First-principles data

V5C2H4 [I4/mmm, #139] / GGA-PBE / theoretical VBM–CBM gap 0.0 eV
Eu2SiS4 [P2_1, #4] / r2SCAN+U, with Eu²⁺ and U = 5 eV / energy position of the first unoccupied 4f state from r²SCAN+U 10.7 eV / energy position of the topmost occupied 4f state from r²SCAN+U 0.5 eV
MnNaCsI4 [I222, #23] / a learned potential, on a structure that the potential relaxed and DFT didn't / volume after relaxation with a machine-learning interatomic potential instead of DFT 44.23 A^3/atom / MLIP formation energy (MLIP-relaxed structure, no DFT relaxation) -1.292 eV per atom / energy relative to competing phases from a machine-learning potential, on a geometry optimized with the potential but not with DFT 48 meV per atom
LiBr3 [C2/m, #12] / evGW0 / theoretical VBM–CBM gap 3.6 eV
H3IO2 [P1, #1] / r2SCAN+D4 / E_form -0.8 eV per atom
PdRb2O2 [Immm, #71] / GGA-PBE / V/N 19 A^3/atom
Ag2Se [P42_12, #90] / r2SCAN+D4 / net magnetic moment μ 0.0 Bohr magnetons per atom
CrCo2O6 [P-31m, #162] / r2SCAN+rVV10 / G 29 GPa / modulus of elasticity 78 GPa
spinel Cr2HgSe4 / r2SCAN+rVV10 / net magnetic moment μ 0.9 Bohr magnetons per atom; vs expt.: net moment = 0.857 μB/atom (give or take 0.1, at 2 K, by magnetometry, on a single crystal)
TaHfGaO6 [P312, #149] / DD-r2SCANH with spin-orbit coupling / offset of the lowest direct gap above the band gap computed with DD-r²SCANH 0.21 eV
BiOHF2 [P2_12_12_1, #19] / r2SCAN+rVV10 / E_form -2.0 eV per atom
BaCu3V2O8(OH)2 [C2/m] / HSE06 / theoretical minimum vertical gap between the valence and conduction bands 3.60 eV